DFT (r2SCAN) run on Ca1 Tl2 [No. 194] finished: heat of formation = -0.37 eV/atom
r2SCAN+U run on O4 Pb1 Tl2 V1 [No. 11] finished: average volume per atom = 21.7 Å^3/atom
DFT (PBEsol) run on Ge2 Mo1 Nb2 [No. 127] finished: Allen–Dynes logarithmic average frequency = 15.5 meV, London penetration depth λ_L in the clean limit = 63 nm, intrinsic coherence length ξ_0 = 84 nm, relative width of the superconducting gap distribution on the Fermi surface = 28 %, λ⟨ω²⟩ = 229 meV²
DFT (r2SCAN) run on Li4Cu3Ge2C6 [P-3m1] finished: net magnetization = 0.00 μ_B/atom
DFT (r2SCAN) run on orthorhombic BaSi2, temperature: 300 finished: lattice thermal conductivity along the most conductive direction at room temperature (BTE, r2SCAN) = 1.59 W m⁻¹ K⁻¹, direction-averaged phonon thermal conductivity of the isotopically pure crystal at room temperature from the Boltzmann transport equation with r2SCAN = 1.45 W m⁻¹ K⁻¹, 4-phonon to total scattering rate ratio for heat-carrying modes (phonon BTE, r2SCAN, 300 K) = 4.9 %, phonon mean free path at 50% cumulative lattice thermal conductivity at room temperature (BTE, r2SCAN) = 34.2 nm, r2SCAN phonon thermal conductivity in the a direction at room temperature from Boltzmann transport theory = 1.31 W m⁻¹ K⁻¹, component of the lattice thermal conductivity tensor along b at room temperature (DFT-r2SCAN, BTE) = 1.59 W m⁻¹ K⁻¹; vs observed: thermal conductivity 1.6 W/(m K) (polycrystal, 295 K)
DD-RSH-CAM with spin-orbit coupling run on rhombohedral BaTiO3 finished: calculated energy gap = 4.96 eV; vs observed: BaTiO3 (P4mm): band gap 3.3 eV (n-type)
DFT (r2SCAN) run on Ca4 N5 Sc3 [No. 71] finished: ρ_ph(300 K) along the most conductive axis = 9.82 μΩ cm
DFT (PBEsol) run on TiWAs2 [P-6m2], (10-11) surface finished: surface energy per unit area = 1.99 J m-2
DFT (r2SCAN) run on Al1 Hf1 In1 Si4 Y3 [No. 6] finished: bulk modulus K = 91 GPa
DFT (PBEsol) run on Sc17Ti18N36 [I-4m2] finished: heat of formation = -1.94 eV/atom
isotropic Eliashberg theory in r2SCAN run on N4 Nb1 Ti3 [No. 160] finished: T_c (isotropic Migdal–Eliashberg) = 3.6 K
DFT (r2SCAN) run on antiperovskite Mn3HgN [No. 221] finished: energy above the convex hull of competing phases = -28 meV per atom, DOS at the Fermi level = 0.52 per eV per atom
DFT (r2SCAN) run on Ba3 N8 Si2 Ta2 [No. 29] finished: heat of formation = -1.35 eV/atom
hybrid DFT (HSE06) run on ordered Mg0.875Cd0.125O [No. 166] finished: heat of formation = -2.55 eV/atom
DD-r2SCANH with spin-orbit coupling run on orthorhombic perovskite SrHfO3 [No. 62] finished: calculated energy gap = 6.85 eV; vs observed: SrHfO3 (Pnma): band gap 6.1 eV (film, spectroscopic ellipsometry)
DD-r2SCANH with spin-orbit coupling run on As3 Ga3 Si1 [No. 146] finished: energy by which the lowest direct gap exceeds the band gap with the DD-r2SCANH functional = 0.00 eV